Computed values

According to OFR2, RhIn2 in Fm-3m, No. 225 has a density of electronic states g(E) within roughly 0.2 eV on either side of the Fermi level of 0.514 states/eV per atom and a Fermi-surface average of vF of 8.486 10⁵ m/s.

At the r2SCAN+SOC level, HfZrGe2O8 in Cmmm, No. 65 shows a directionally averaged hole effective mass (harmonic mean) of 1.722 m₀.

According to MACE-MPA-0 (machine-learned potential), sodium iodate in Pmn2_1, No. 31 (remark: doubtful: it relaxed to a cell whose proportions differ from the given one's by over 8%) has an E_form of -1.07 eV atom⁻¹. Experiment gives NaIO3 (Pnma) a formation enthalpy of -481.8 kJ/mol, or -0.9987 eV/atom (298.15 K, National Bureau of Standards evaluation of thermochemical measurements).

According to MACE-MPA-0 (machine-learned potential), Pt5Zn in Cmmm, No. 65 has an E_form of -0.23 eV atom⁻¹.